First-principles data

Task: estimate the MACE-MPA-0 (machine-learned potential) result for Li$_2$BaCaSb$_2$ in P$\bar{3}$m1.
Answer: G$_{VRH}$ 26.09 GPa, isotropic Young's modulus in the Voigt–Reuss–Hill (VRH) scheme 63.00 GPa, stiffness matrix element C11 76.54 GPa, stiffness matrix element C12 15.20 GPa, stiffness matrix element C13 20.95 GPa and stiffness matrix element C33 57.10 GPa

Q: What does PBE0 give for ZnIn$_2$GeN$_4$ in I$\bar{4}$2m?
A: The theoretical band-gap energy is 2.27 eV.

Q: What does CAM-B3LYP give for wurtzite boron phosphide in P6$_3$mc (uniaxially strained by +0.8% along [11$\bar{2}$0])?
A: The cell volume per atom is 11.7 Å³/atom.
Experiment gives unstrained BP (F-43m) a volume of 11.77 Å³/atom (diffraction).

Task: estimate the HSE06 hybrid DFT result for Cd$_2$Sn$_2$As$_2$BiSb in C2.
Answer: cell volume per atom 32.2 Å³/atom

Task: estimate the PBE0-1/3 result for Mg$_2$SnPbS$_2$Se$_2$ in Cm (uniaxially strained by +1% along [001]).
Answer: theoretical lowest direct band-gap energy E$_{dir}$ 2.936 eV

Task: estimate the SevenNet-l3i5 (machine-learned potential) result for Ca$_2$SnGeS$_4$ in P2/m (remark: without LO-TO splitting).
Answer: highest Γ-point phonon frequency 243 1/cm

Task: estimate the HSE06 hybrid DFT result for SrTi$_2$Ir$_3$ in P4/mmm.
Answer: DOS near E$_F$ (about ±0.2 eV) 0.480 states/eV per atom, G$_{VRH}$ 74.62 GPa, isotropic Young's modulus in the Voigt–Reuss–Hill (VRH) scheme 192.7 GPa, stiffness matrix element C11 269.4 GPa, stiffness matrix element C12 79.83 GPa and stiffness matrix element C13 99.30 GPa

Task: estimate the r²SCAN+rVV10 result for CoBr$_3$ (cobalt(III) bromide) in C2/m.
Answer: theoretical band-gap energy 1.31 eV

Q: What does r2SCAN meta-GGA give for Ta$_2$O$_5$ (tantala) in Pmmn (+4.5% biaxial (001) strain at constant perpendicular cell length)?
A: The mean NN distance is 1.983 angstrom, the minimum first-shell distance around O is 1.939 angstrom and the largest O–ligand distance in the first coordination shell is 2.305 angstrom.

Task: estimate the DFT (PBEsol) result for Mg$_4$Pt$_2$SnGe in P$\bar{6}$m2.
Answer: ΔH$_f$ -0.56 eV per atom

Q: What does DD-RSH-CAM give for Zr$_3$SeS$_5$ in R3 ((0001)-plane biaxial strain: +0.5%)?
A: The theoretical lowest direct band-gap energy E$_{dir}$ is 2.319 eV.

Task: estimate the r2SCAN meta-GGA result for TaW$_2$Ru in Pm.
Answer: ΔH$_f$ 0.00 eV per atom

Task: estimate the r²SCAN+SOC result for Sc$_2$Pt$_3$Zn in P$\bar{3}$m1.
Answer: theoretical band-gap energy 0.00 eV

Task: estimate the vdW-DF3-opt1 result for SnGeSSe in Pmn2$_1$.
Answer: ΔH$_f$ -0.40 eV per atom

Q: What does r2SCAN meta-GGA give for Lu$_2$PtAg in P4/mmm?
A: The ΔH$_f$ is -0.86 eV per atom.

Task: estimate the DFT (PBEsol) result for CaMoN$_2$ in P6$_3$/mmc.
Answer: ΔH$_f$ -1.09 eV per atom

Task: estimate the DFT-LDA result for AgCu$_2$InS$_4$ in I$\bar{4}$2m.
Answer: DOS near E$_F$ (about ±0.2 eV) 0.669 states/eV per atom

Task: estimate the HSE06+BSE result for AgBC$_4$N$_4$ (silver tetracyanoborate) in P$\bar{4}$3m.
Answer: binding energy of the lowest Q = 0 exciton 1.908 eV, photon energy of the first optically allowed exciton resonance 4.280 eV and 589 nm refractive index with excitonic contributions included 1.732

Q: What does HSE06+BSE give for CsPN$_2$ in Fd$\bar{3}$m?
A: The 589 nm refractive index with excitonic contributions included is 2.242.

Q: What does DFT (PBEsol) give for BaSrCa$_2$O$_2$S$_2$ in P3m1?
A: The lowest optical phonon frequency at Γ (imaginary shown as negative) is 52.54 1/cm, the ε$_∞$ (isotropic average) is 4.055, the static refractive index n(0) averaged over directions is 2.014 and the birefringence Δn (n$_e$ − n$_o$) is -0.007.

Q: What does r2SCAN meta-GGA give for TiGeO$_4$ in P2$_1$2$_1$2 (remark: without LO-TO splitting)?
A: The highest Γ-point phonon frequency is 800 1/cm.

Q: What does HISS give for YCuIn in P-62m?
A: The DOS near E$_F$ (about ±0.4 eV) is 0.378 states/eV per atom.

Task: estimate the r2SCAN meta-GGA result for wurtzite indium(III) arsenide (remark: doubtful: two programs disagree under PBEsol).
Answer: orientation-averaged linear thermal expansion coefficient α$_L$(300 K) 5.237 ppm/K
As measured, InAs (F-43m) has a linear thermal expansion coefficient of 4.52 10⁻⁶/K (300 K).

Q: What does HISS give for MoZn$_2$Al in P4/mmm (sheared by +3% between the [100] and [001] axes)?
A: The lowest optical phonon frequency at Γ (imaginary shown as negative) is 174.5 1/cm.

Q: What does r²SCAN+D3(BJ) give for KNaHOCl in Pm?
A: The ε$_∞$ (isotropic average) is 2.307 and the static refractive index n(0) averaged over directions is 1.519.

Q: What does DFT (PBEsol) give for TlInPbBr$_2$I$_2$ in Cm?
A: The compression modulus is 17 GPa.

Task: estimate the DFT (PBEsol) result for KGaO$_2$ (potassium metagallate) in Pna2$_1$.
Answer: Debye temperature derived from elastic moduli 367.6 K

Q: What does HSE06 hybrid DFT give for ordered In$_{0.25}$Al$_{0.75}$N in Pm ((010)-plane biaxial strain: +1%)?
A: The theoretical lowest direct band-gap energy E$_{dir}$ is 3.200 eV.

Q: What does HSE06 hybrid DFT give for MgSc$_2$CSn in P4/mmm?
A: The lowest optical phonon frequency at Γ (imaginary shown as negative) is 140.4 1/cm.

Q: What does r2SCAN meta-GGA give for Ti$_2$CuIn in P4/mmm?
A: The DOS near E$_F$ (about ±0.2 eV) is 0.570 states/eV per atom, the mean Fermi velocity ⟨v$_F$⟩ is 4.249 10⁵ m/s and the electron spin polarization in an energy window around E$_F$ is 22.81 %.

Q: What does WC give for RuB in P-6m2 (+2% biaxial strain in the (10-10) plane, other dimensions held)?
A: The DOS near E$_F$ (about ±0.2 eV) is 0.290 states/eV per atom and the mean Fermi velocity ⟨v$_F$⟩ is 6.322 10⁵ m/s.

Q: What does AM05 give for TiNbCu3Al3 in P4mm?
A: The cell volume per atom is 14.4 Å³/atom.